Simulation summary

| formula | space group | case | functional | remark | result | experiment |
|---|---|---|---|---|---|---|
| Sc-Cu-In compound ScCu4In | F-43m, #216 | +1.6% uniaxial strain along [001] | r²SCAN | without LO-TO splitting | highest zone-center phonon 301 cm-1 | - |
| Tl2VF6 (thallium vanadium fluoride) | Fm-3m, #225 | +1.6% uniaxial strain along [111], other dimensions held | GGA-PBEsol | - | lowest optical phonon at the zone centre (negative if imaginary) -26.61 cm⁻¹ | - |
| Co-Ni-Al compound Co2NiAl | P4/mmm, #123 | at 6 GPa | GGA-PBEsol | without LO-TO splitting | highest zone-center phonon 376 cm-1 | - |
| Sr3Zn2P4 (strontium zinc phosphide) | C2/m, #12 | - | r²SCAN | - | mean distance from the Sr site to its 12 nearest neighbours 3.296 Å | - |
| ZnCd2C3N6 | C2/m, #12 | - | HSE06+BSE | - | refractive index at 589 nm with excitons 2.186 | - |
| A15 V3Ir | - | +1.2% biaxial strain in the (111) plane | PET-OMAD-S (machine-learned potential) | - | lowest optical phonon at the zone centre (negative if imaginary) 127.9 cm⁻¹ | - |
| white elemental phosphorus | P-1, #2 | at 1.5 GPa | PET-MAD-S 1.6+D3(BJ) (machine-learned potential) | without LO-TO splitting | highest zone-center phonon 625 cm-1 | P (orthorhombic A17 black phosphorus, Cmce) at ambient pressure: highest zone-centre phonon = 467 cm⁻¹ (Raman) |
| Al2GaSb3 (aluminum gallium antimonide) | R3, #146 | - | HSE | - | volume 29 Å³/atom | - |
| La4SnS3 (lanthanum tin sulfide) | I4/mmm, #139 | - | OFR2 | doubtful: the cell isn't fully relaxed | volume 27 Å³/atom | - |
| Cs2LiSbBr6 | Fm-3m, #225 | - | SCAN+rVV10 | - | volume 33 Å³/atom | - |
| MgTiTeO6 | P312 | - | mBEEF | - | electron effective mass 0.75 m_e | - |
| Mo3WN2 (molybdenum tungsten nitride) | Pmm2, #25 | -1% uniaxial strain along [001] | GGA-PBEsol | - | lowest optical phonon at the zone centre (negative if imaginary) 134.2 cm⁻¹ | - |
| CaMg2N2O8 | P-3, #147 | - | MACE-MPA-0 (machine-learned potential) | - | formation energy -1.4 eV/atom | - |
| Sr2ZrTiO6 | C2/m | -1.6% biaxial strain in the (001) plane | rMS-RPBEl | - | calculated band gap 2.9 eV | - |
| AuAg4 | I4/m | at 5 GPa | HSE | - | lowest optical phonon at the zone centre (negative if imaginary) 94.08 cm⁻¹ | - |
| InGaSSe | P3m1, #156 | +0.75% biaxial strain in the (0001) plane | PBEsol on HSE06 bands with spin–orbit coupling | - | electron mobility at 300 K (mean over directions) 546.5 cm²/(V s); electron mobility at 300 K (in the strained plane, on average) 499.3 cm²/(V s); electron mobility at 300 K (normal to the strained plane) 640.8 cm²/(V s); hole mobility at 300 K (mean over directions) 79.48 cm²/(V s); hole mobility at 300 K (in the strained plane, on average) 27.75 cm²/(V s); hole mobility at 300 K (normal to the strained plane) 182.9 cm²/(V s) | - |